Calculated properties

Q: What does PET-OMat-S (machine-learned potential) give for Cs2PbSnBr6 (P4/mmm)?
A: The average volume per atom is 42 Å^3/atom.

Task: estimate the MACE-MPA-0 (machine-learned potential) result for ordered InGa0.5Al0.5O3 (R3, #146) (uniaxially strained by -1.5% along [1-100]).
Answer: average volume per atom 11 Å^3/atom

Q: What does PET-OMAD-S (machine-learned potential) give for PdPt3SiGe3 (Pm) (-1.5% biaxial strain in the (001) plane)?
A: The average volume per atom is 16 Å^3/atom.

Task: estimate the vdW-DF-C09 result for Pt.
Answer: average volume per atom 15 Å^3/atom
When Pt (Fm-3m) is measured, the volume is 15.08 Å³/atom (diffraction).

Q: What does GGA-PBE give for GeSiN2O (Cm, #8) (uniaxially strained by -0.5% along [100])?
A: The average volume per atom is 13 Å^3/atom.

Q: What does GFN1-xTB (tight binding) give for TiO2 (P3_121, #152)?
A: The average volume per atom is 17 Å^3/atom.
As measured, TiO2 (P42/mnm) has a volume of 10.40 Å³/atom (diffraction).

Task: estimate the rVV10 result for PbHgS2 (P-6m2).
Answer: average volume per atom 33 Å^3/atom

Q: What does GGA-PBEsol give for Ni4GeSi3 (R3) (-3% biaxial strain in the (0001) plane)?
A: The average volume per atom is 11 Å^3/atom.